BiSb3Se3Te3, ultrathin sheet | DFT-PBEsol (remark: doubtful) | ionization energy 5.0 eV
orthorhombic ordered In0.5Al0.5P0.5As0.5 (Pmm2), substitutional Si impurity at the P site (SiP), 1 out of 8 | DFT-PBE (remark: doubtful: it includes the strain energy of another functional's geometry) | substitution energy E_sub 2.0 eV
HfZr2TiO8 (P-42m), Y substituting for Zr, 1 in 4 | DFT-PBE | calculated largest spacing between adjacent energy levels near the Fermi level 3.398 eV | calculated E_gap (HOMO-LUMO) 0.000 eV
FeSi-type MnSi, (0 0 1) face, 4.5 Å thick film | RPBE | density of states N(E) averaged over approximately EF ± 0.2 eV 0.609 states/eV per atom | degree of spin polarisation around EF -19.79 % | maximum atom-resolved spin moment 2.994 μB
cubic Co (Fm-3m) | DFT-PBEsol | density of states N(E) averaged over approximately EF ± 0.2 eV 1.127 states/eV per atom | Fermi-surface average of vF 3.813 10⁵ m/s | degree of spin polarisation around EF -73.45 % | maximum atom-resolved spin moment 1.700 μB [experiment: Co (cubic close-packed (fcc), nanocrystalline, Fm-3m): ordered moment 1.8 μB (film, 21.6 nm, for Co, 300 K, SQUID magnetometry)]
monoclinic PdNiSi2 (P2_1/m), (0 1 0) face, 10.2 Å thick film | DFT-PBEsol | surface energy σ 1.8 J/m^2
monoclinic SrHfZnCd3Sb4 (Pm) | MACE-MPA-0 (machine-learned potential) | ΔHf -0.2 eV per atom
monoclinic ordered GeS0.2Se0.2Te0.6 (Cm), (0 1 0) face, 8.2 Å thick film | DFT (LDA) | E_vac − E_CBM 4.2 eV
trigonal MnSiSb2 (P3m1), (11-20) face, 4.0 Å thick film | vdW-DF2 | density of states N(E) averaged over approximately EF ± 0.2 eV 0.623 states/eV per atom | degree of spin polarisation around EF 35.23 % | maximum atom-resolved spin moment 3.601 μB
orthorhombic ordered Sn0.5Si0.5O2 (Immm) | DFT-PBE | density 5.649 g/cc | avg. NN distance rNN 1.851 Å | a 6.459 Å | unit cell dimension b 6.489 Å | c 11.83 Å | average bond length from Si to its 6 closest atoms 1.862 Å
In5Sb3 (I4/mmm) | DFT-PBE | density 7.006 g/cc | avg. NN distance rNN 3.334 Å | a 8.172 Å | c 6.668 Å | average bond length from In to its 10 closest atoms 3.335 Å | average bond length from Sb to its 10 closest atoms 3.335 Å
pseudobrookite MgTi2O5 | RPBE (remark: doubtful: it includes the strain energy of another functional's geometry) | ΔHf -2.9 eV per atom [experiment: formation enthalpy -2509 kJ/mol (298 K, NIST-JANAF thermochemical tables)]
Cs3P2Cl9 (P-3m1) | DFT-PBEsol (remark: doubtful) | me* 0.56 m_0
spinel Ni2GeO4 | DFT-PBEsol | maximum atom-resolved spin moment 1.538 μB [experiment: ordered moment 2.2 μB (cubic, for Ni, 4.2 K)]
rhombohedral W4Cr (R-3m), (0001) face, 9.0 Å thick film | DFT-PBE | work function 4.2 eV
orthorhombic HfTaSi4 (Pmma) | AM05 | calculated band gap Eg 0.0 eV